With r2SCAN+rVV10, we obtain for Li2Si5O11 (space group C2) a cohesive energy (E_coh) of 6.18 eV atom⁻¹.
Calculations on Hf1 In1 S2 (space group R-3m, rhombohedral) with DFT (r2SCAN) yield a cell volume per atom of 24.0 Å³ per atom.
With r2SCAN+rVV10, we obtain for Ag3 As2 Cs2 Rb1 (space group R-3m, rhombohedral) a net magnetic moment μ of 0.00 μB per atom.
Calculations on HfSeS2 (space group Pm) with HSE06 with spin-orbit coupling yield a theoretical band-gap energy of 1.75 eV.
Calculations on Sn1 Ti2 (space group P63/mmc, hexagonal) with DFT (r2SCAN) yield a D_calc of 6.52 g/cm³, a signed distance to the hull of all other phases (positive above) of 14 meV per atom, a cohesive energy (E_coh) of 4.58 eV atom⁻¹ and a density of states at the Fermi level of 0.26 per eV per atom.
Calculations on B1 Ba1 O4 Sm1 (space group P-6m2, hexagonal) with DFT (r2SCAN) (remark: without LO-TO splitting) yield a highest-frequency Γ mode without LO–TO splitting of 1317 1/cm.
Calculations on Ag1 Au1 Be2 (space group P21, monoclinic) with DFT (r2SCAN) yield a net magnetic moment μ of 0.00 μB per atom.
Calculations on K3AuPo2 (space group R-3c) with r2SCAN+rVV10 yield an ε_s of 7.9.
Calculations on B1 Mg1 Na1 O3 (space group C2/c, monoclinic) with DFT (r2SCAN) yield a D_calc of 2.97 g/cm³, a signed distance to the hull of all other phases (positive above) of -5 meV per atom and a cohesive energy (E_coh) of 5.54 eV atom⁻¹.
With r2SCAN+rVV10, for the best-conducting or the mean polarisation, we obtain for Ga3 In4 Se3 (space group P-3, trigonal) (wavelength: 633, thickness: 10) (remark: above a zero of ε1 at 3.15 eV that is too damped to count) a lowest plasmon energy for the electric field along the most conductive direction or averaged over directions of 13.98 eV.
With DFT (r2SCAN), we obtain for KAsS2 (space group C2/c) a D_calc of 2.59 g/cm³, a signed distance to the hull of all other phases (positive above) of 35 meV per atom and a cohesive energy (E_coh) of 3.16 eV atom⁻¹.
Calculations on F10 Lu1 Tl1 Zr1 (space group P21, monoclinic) with hybrid DFT (HSE06) yield a theoretical band-gap energy of 5.33 eV.
Calculations on Hg2 Pb1 (space group Cmmm, orthorhombic) with DFT (r2SCAN) yield a cell volume per atom of 26.8 Å³ per atom.
With r2SCAN with independent particles and HSE06's gap, at long wavelengths, we obtain for As1 B3 S3 Se3 (space group Pa-3, cubic) (gap: HSE06, wavelength: 589, thickness: 500) an independent-particle refractive index in the long-wavelength limit of 2.14 and a long-wavelength birefringence in the independent-particle approximation of 0.000.
With r2SCAN+rVV10, we obtain for Br2 In1 Na1 S1 (space group C2/c, monoclinic) a cell volume per atom of 29.1 Å³ per atom.
With r2SCAN+rVV10, we obtain for Ca3PN (space group R-3c) a lowest zone-center optical phonon frequency of -11 1/cm and a maximum phonon frequency ω_max at Γ (with NAC) of 502 1/cm.
Calculations on LiMgPtSn (space group F-43m) (element: Pt) with PBEsol, harmonic yield a Pt RMS thermal displacement per Cartesian direction at 298 K from PBEsol of 0.097 Å.
Calculations on Lu3Ta2N5 (space group R-3m) with DFT (r2SCAN) yield a net magnetic moment μ of 0.00 μB per atom.
With r2SCAN+rVV10, we obtain for Ge2 Lu1 Si1 (space group Cmcm, orthorhombic) a cell volume per atom of 18.8 Å³ per atom.
Experiment gives Au1 Cs3 O1 (P63/mmc) a volume of 37.49 Å³/atom (diffraction). With r2SCAN+rVV10, we obtain for Au1 Cs3 O1 (space group P63/mmc, hexagonal) a cell volume per atom of 35.6 Å³ per atom.
Calculations on Be2 N2 Ti1 (space group P-3m1, trigonal) with DFT (r2SCAN) yield a D_calc of 4.09 g/cm³ and a density of states at the Fermi level of 0.22 per eV per atom.
Calculations on Cl1 In1 K1 (space group P4/nmm, tetragonal) with r2SCAN+rVV10, for the best-conducting or the mean polarisation yield a lowest plasmon energy for the electric field along the most conductive direction or averaged over directions of 4.36 eV.
Calculations on Sc3TlN (space group Pm-3m) with DFT (r2SCAN) yield an electrical resistivity due to phonon scattering at room temperature in the direction of highest conductivity, calculated with r²SCAN of 22.22 μΩ cm, a ratio of the largest to the smallest principal resistivity calculated with r2SCAN of 1, a phonon-limited electrical resistivity at 77 K from the Ziman formula of 1.74 μΩ cm, a temperature coefficient of resistivity (TCR) due to electron-phonon scattering at room temperature, calculated with r2SCAN of 0.425 % per K, an electron transport lifetime τ_tr at room temperature (Drude model, r2SCAN) of 25.6 fs and a Drude plasma frequency calculated with r2SCAN of 2.93 eV.
Measurements on MnZn3 (α) find an ordered moment of 2.5 μB (for Mn, neutron diffraction). With DFT (r2SCAN), we obtain for L12 MnZn3 (space group Pm-3m, cubic) a maximum local magnetic moment of 3.56 μ_B, a μ_0M_s of 0.00 T, an absolute value of the spin polarization at E_F of 0.0 % and an energy gain of the FM state over the most stable alternative spin configuration of -39 meV per magnetic atom.